Calculations on the indium scandium oxide InSc₃O₆ (space group Cm) with GGA-PBE yield a computed band gap of 3.44 eV.
Calculations on GaAlO3 (space group R32) (-3.6% biaxial strain in the (10-10) plane) with GGA-PBE yield a computed band gap of 4.02 eV. Measurements on GaAlO3 (alloy, R-3c) find a band gap of 6.45 eV (film, XPS energy-loss onset).
With LDA, we obtain for W2Se3Te (space group P-3m1) (+5.4% shear strain between [1-100] and [11-20]) a computed band gap of 0.62 eV.
Calculations on rutile SnO₂ with WC yield a computed band gap of 0.87 eV. Measurements on it find a band gap of 3.7 eV (n-type).
With GGA-PBEsol, we obtain for Ti₂CuAl intermetallic (space group P4/mmm) (+1% (001) biaxial strain) a computed band gap of 0.00 eV.
Calculations on the vanadium platinum selenide VPt₂Se₆ (space group C2/m) with HSE yield a computed band gap of 0.00 eV.
Calculations on Li8PbO6 (space group R-3) (at 2.5 GPa) with PBE0@PBE yield a computed band gap of 4.96 eV.
With GGA-PBE, we obtain for the lanthanum nickel zinc silicide LaNiZnSi (space group Cmmm) a computed band gap of 0.00 eV.
Calculations on wurtzite GaAs (space group P63mc) (+1.2% uniaxial strain along [0001]) with B3LYP yield a computed band gap of 1.53 eV. Experimentally, unstrained GaAs (F-43m) has a band gap of 1.42 eV (300 K, bulk).
Calculations on the strontium zirconium tin oxide Sr₂ZrSnO₆ (space group I4/m) with HSE06@PBE yield a computed band gap of 6.05 eV.
With HSE03, we obtain for BaSrHfPbO₆ (space group Pmm2) a computed band gap of 2.58 eV.
Calculations on the lithium manganese oxide Li₂MnO₂ (space group P3̄m1) (+0.5% axial strain in the [0001] direction) with LDA yield a computed band gap of 0.66 eV.
With PBE+D3, we obtain for 2H-AlP (external pressure of 1 GPa) a computed band gap of 1.94 eV. Measurements on AlP (zinc blende, F-43m) at ambient pressure find a band gap of 2.43 eV (298 K).
Calculations on BaSrHfTiO6 (space group F-43m) (+3.6% biaxial strain in the (110) plane, other dimensions held) with GGA-PBE yield a computed band gap of 2.10 eV.
Calculations on the barium hafnium lead oxide Ba₂HfPbO₆ (space group P4/mmm) with LDA yield a computed band gap of 0.66 eV.
With GGA-PBEsol, we obtain for Cd2SeTe (space group R3m) a computed band gap of 0.15 eV.
With GGA-PBE, we obtain for the barium nitride Ba₃N (space group P6₃/mcm) (-1% axial strain in the [0001] direction) a computed band gap of 0.00 eV. Experiment gives unstrained Ba3N (P63/mcm) a band gap of 0 eV (metallic, no gap).
With HSEsol, we obtain for Ge2N2O (space group Cmc21) a computed band gap of 3.92 eV.
With GGA-PBE, we obtain for Cd₂TiSiO₆ (space group P4/mmm) a computed band gap of 0.28 eV.
With LDA, we obtain for the cadmium magnesium oxide CdMg₅O₆ (space group Cm) a computed band gap of 1.95 eV.
Calculations on the strontium bromide SrBr₂ (space group P4₂/mnm) (at the lattice parameters of CaBr₂) with HSE06@PBE yield a computed band gap of 5.98 eV.
Calculations on ZrSiS (space group P4/nmm) (+1.6% axial strain in the [100] direction) with AM05 yield a computed band gap of 0.00 eV. In the lab, unstrained ZrSiS (tetragonal layered, P4/nmm) shows a band gap of 0 eV (metallic, no gap).
Calculations on Pt₃Zn₃Sn₂ intermetallic (space group Pmm2) (+2% axial strain in the [100] direction) with LDA yield a computed band gap of 0.00 eV.
Calculations on zincblende BP (space group F4̄3m) (+0.8% (001) biaxial strain) with PBE0@PBE yield a computed band gap of 2.46 eV. When unstrained BP (adamantine, F-43m) is measured, the band gap is 2.0 eV (300 K).
With GGA-PBE, we obtain for Ru (external pressure of 4 GPa) a computed band gap of 0.00 eV. Measurements on Ru (P63/mmc) at ambient pressure find a band gap of 0 eV (a metal, no gap).
Calculations on MgGe2O3 (space group P4mm) (on the lattice of MgSn2O3) with HSE06@PBE yield a computed band gap of 2.09 eV.
With GW (G0W0@PBE), we obtain for Li₃OCl (space group Pm3̄m) a computed band gap of 7.18 eV.
With GGA-PBE, we obtain for alpha-cristobalite SiO2 (space group P41212) a computed band gap of 6.00 eV. In the lab, SiO2 (α-quartz, P3121) shows a band gap of 8.9 eV.
With HSE, we obtain for rhombohedral BaTiO₃ a computed band gap of 4.01 eV. When BaTiO3 (tetragonal, P4mm) is measured, the band gap is 3.2 eV (approximate).
Calculations on the zinc scandium sulfide Zn₂Sc₂S₅ (space group P3̄m1) with HSE yield a computed band gap of 2.07 eV.
Calculations on spinel MgRh2O4 (space group Fd-3m) (+2% biaxial strain in the (111) plane) with HSE06@PBE yield a computed band gap of 2.91 eV.
Calculations on Tl2ClBr (space group R-3m) with HSE06@PBE yield a computed band gap of 2.61 eV.